Calculated properties

Crystal; Space group; Functional; V/N [Å3/atom]; expt.
B11 TiAg; P4/nmm; PET-OMat-S (machine-learned potential); 17.5; TiAg (P4/mmm): volume 17.17 Å³/atom (diffraction)
Lu4ScGaAl2O12; R3; MACE-MPA-0 (machine-learned potential); 11.7; -
Ta4BC; I422; MACE-MPA-0 (machine-learned potential); 13.4; -
iridium molybdenum oxide (IrMoO5); Amm2; PBE; 13.2; -
NaMgSb; Cmc21; r2SCAN; 32.4; NaMgSb (P4/nmm): volume 27.57 Å³/atom (diffraction)
ordered Ge2.5Si1.5C; Cm; PET-MAD-S 1.6 (machine-learned potential); 16.9; -
Sr2SeS; P4/mmm; PET-OMat-S (machine-learned potential); 29.6; -
Ta2W2Mo; I4mm; PET-MAD-S 1.6 (machine-learned potential); 16.6; -
HfZrTi2O8; I-4m2; PBEsol; 12.1; -
Li8Au4Ga2AsP; Pm; PBEsol; 14.4; -
barium silver nickel phosphide (BaAgNiP2); I-4m2; PBEsol; 19.5; -
tantalum vanadium nitride (TaVN2); P-6m2; PET-MAD-S 1.6 (machine-learned potential); 9.8; -